CuInSnTeSe3 (P1), ε_[010] = +1.2%, uniaxial by PBEsol -> average volume per atom 27 Å3/atom
YCo3B2 (P6/mmm) by HSE06 -> average volume per atom 11 Å3/atom [experiment: volume = 11.18 Å³/atom (diffraction)]
Cd4MgS5 (I-4m2) by PET-MAD-S 1.6+D3(BJ) (machine-learned potential) -> average volume per atom 24 Å3/atom
Ca2Pd6Ga (C2/m), ε_[100] = -1%, uniaxial by PBEsol -> average volume per atom 18 Å3/atom
Hf3PtS6Se2 (C2/m) by rev-vdW-DF2 -> average volume per atom 22 Å3/atom
BaAg2PbSi (I4mm) by PET-OMat-S (machine-learned potential) -> average volume per atom 26 Å3/atom
SrCuSeF (P4/nmm), -1.5% biaxial strain in the (001) plane by PBEsol -> average volume per atom 17 Å3/atom [experiment: unstrained SrCuSeF (P4/nmm): volume = 18.25 Å³/atom (diffraction)]
BiTaS4 (C2/m) by rev-vdW-DF2 -> average volume per atom 23 Å3/atom
CaCoSb2 (P4/nmm), at 6 gigapascals by MACE-MPA-0 (machine-learned potential) -> average volume per atom 21 Å3/atom
SrAuSn2Ge (I4mm) by PBEsol -> average volume per atom 25 Å3/atom
MgHg2Zn2Se5 (R3m) by PBEsol -> average volume per atom 26 Å3/atom
C5H10CdN4O4S2 (P212121), at 4 GPa by HSE06+D3(BJ) -> average volume per atom 10 Å3/atom
Mn8Co10NiPd (I4/mmm), (001) biaxial strain, ε = +1.2% by PBEsol -> average volume per atom 11 Å3/atom
Mo2SSe3 (P3m1), (0001) biaxial strain, ε = -3% by rev-vdW-DF2 -> average volume per atom 19 Å3/atom
Ga5PAs4 (Imm2), (001) biaxial strain, ε = -1.5% by PET-OMat-S (machine-learned potential) -> average volume per atom 23 Å3/atom
β-tellurium dioxide, ε_[001] = +1.6%, uniaxial by HSE06+D3 -> average volume per atom 16 Å3/atom [experiment: unstrained TeO2 (Pbca): volume = 15.36 Å³/atom (diffraction)]